Computed values

Formula & Symmetry & Case & Functional & Result & measured \\
\hline
AgBiCs$_{4}$ & I4$_{1}$/amd, tetragonal & - & PBE & formation energy -0.21 eV per atom & - \\
AgCa$_{2}$O$_{4}$Tl & Cmmm, orthorhombic & - & r2SCAN & O p contribution to the DOS at the Fermi level 59 % & - \\
AlPt$_{4}$Si & P4/mmm, tetragonal & - & PBEsol & atomic volume 15.5 Å³ per atom & - \\
Au$_{4}$KSm & F$\bar{4}$3m, cubic & - & r2SCAN & density ρ 12.42 g/cm^3; energy relative to competing phases 241 meV/atom; density of states at the Fermi energy 0.76 per eV per atom & - \\
C15b Cu$_{4}$MgSn & - & - & r2SCAN & net magnetization 0.00 μB/atom & - \\
CaF$_{6}$Sr$_{2}$ & P$\bar{3}$m1, trigonal & - & DD-r2SCANH with spin-orbit coupling & calculated bandgap 12.26 eV & - \\
Cl$_{6}$Cs$_{2}$FeMn & C2/m, monoclinic & - & r2SCAN+rVV10 & energy of the lowest non-ferromagnetic order relative to the ferromagnetic state -43 meV per magnetic atom & - \\
Ca4MnS5 & R-3m & - & r2SCAN & largest site-resolved magnetic moment 4.47 μ_B; saturation magnetic polarisation J$_{s}$ 0.00 T; energy of the lowest non-ferromagnetic order relative to the ferromagnetic state -2 meV per magnetic atom & - \\
O$_{3}$Rb$_{2}$Sn$_{2}$ & I2$_{1}$3, cubic & gap: G0W0, wavelength: 450, thickness: 500 & r2SCAN+rVV10 with independent particles and G0W0's gap, at long wavelengths & n(0) (IPA) 1.99; zero-frequency birefringence at the independent-particle level 0.000 & - \\
GeMnO$_{3}$ & C2/m, monoclinic & - & r2SCAN+U & density ρ 5.26 g/cm^3; energy relative to competing phases 84 meV/atom & GeMnO3 (orthopyroxene, Pbca): density 4.777 g/cm³ (calculated from lattice constants, X-ray diffraction) \\
Pb2NiWO6 & Fm-3m & - & r2SCAN+U & formation energy -1.69 eV per atom & - \\
Cr$_{3}$NO$_{5}$W & P1, triclinic & - & r2SCAN+U & net magnetization 0.00 μB/atom & - \\
O$_{6}$SrTc$_{2}$ & P$\bar{3}$1m, trigonal & - & r2SCAN & atomic volume 13.9 Å³ per atom & - \\
Ag$_{2}$F$_{6}$Na & P1, triclinic & - & r2SCAN & formation energy -1.63 eV per atom & - \\
BaIPSr & R$\bar{3}$m, rhombohedral & - & r2SCAN & formation energy -1.69 eV per atom & - \\
Mn2Co4SnSb & P4/mmm & transition: Curie & PBE linear response, mean field & T$_{C}$^MFA (linear response) 1295 K & - \\
I$_{6}$MnTc & P$\bar{3}$1m, trigonal & - & r2SCAN+U+rVV10 & atomic volume 36.4 Å³ per atom & - \\
CsCu$_{2}$I$_{3}$ & Cmcm, orthorhombic & - & r2SCAN & net magnetization 0.00 μB/atom & - \\
Au$_{5}$Mn$_{4}$Sn$_{4}$ & P$\bar{4}$3m, cubic & - & r2SCAN & net magnetization 1.33 μB/atom & - \\
Mg$_{2}$S$_{4}$Si & I$\bar{4}$2m, tetragonal & - & r2SCAN & atomic volume 23.4 Å³ per atom & - \\
Cs2Ta(O2)F5 & P1 & - & r2SCAN & density ρ 5.04 g/cm^3; energy relative to competing phases 62 meV/atom; cohesive energy (E$_{coh}$) 4.89 eV per atom & - \\
Al$_{2}$Er$_{3}$Ni$_{2}$Si$_{2}$ & Amm2, orthorhombic & - & PBEsol & density ρ 7.81 g/cm^3; density of states at the Fermi energy 0.35 per eV per atom & - \\
cesium hexachlorotantalate (CsTaCl$_6$) & C2/c, No. 15 & gap: HSE06, wavelength: 589, thickness: 500 & r2SCAN with independent particles and HSE06's gap, where absorption reaches 1 per μm & threshold energy hν for an absorption coefficient of 1 per micron 4.10 eV & - \\
KSn2Cl5 & I4/mcm & - & r2SCAN & net magnetization 0.00 μB/atom & - \\
AuNaS & P4$_{2}$/ncm, tetragonal & - & r2SCAN+rVV10 & formation energy -0.72 eV per atom & - \\
Al$_{2}$NbTi$_{3}$ & P$\bar{3}$m1, trigonal & - & r2SCAN & atomic volume 16.6 Å³ per atom & - \\
Ni & - & - & r2SCAN & density ρ 9.26 g/cm^3; energy relative to competing phases 0 meV/atom; cohesive energy (E$_{coh}$) 4.65 eV per atom; density of states at the Fermi energy 1.18 per eV per atom & density 8.9 g/cm³ (cubic, 293 K), cohesive energy 102.8 kcal/mol, or 4.458 eV per atom (298 K) \\
FeLiSiV & F$\bar{4}$3m, cubic & - & r2SCAN & shear modulus μ 124 GPa; E-modulus 305 GPa & - \\
AlO$_{8}$RbSe$_{2}$ & P$\bar{1}$, triclinic & - & HSE06 & calculated smallest direct band-gap energy E$_{g}$,dir 6.01 eV & - \\
BeH$_{5}$Li$_{3}$ & I4/mcm, tetragonal & - & r2SCAN & net magnetization 0.00 μB/atom & - \\
SrLaRh & Pnma & - & PBE & density ρ 6.05 g/cm^3; energy relative to competing phases 51 meV/atom; cohesive energy (E$_{coh}$) 4.28 eV per atom; density of states at the Fermi energy 0.46 per eV per atom & - \\
MoPt$_{2}$Si$_{3}$ & Pmc2$_{1}$, orthorhombic & - & PBE & atomic volume 15.0 Å³ per atom & volume 14.57 Å³/atom (293 K, diffraction) \\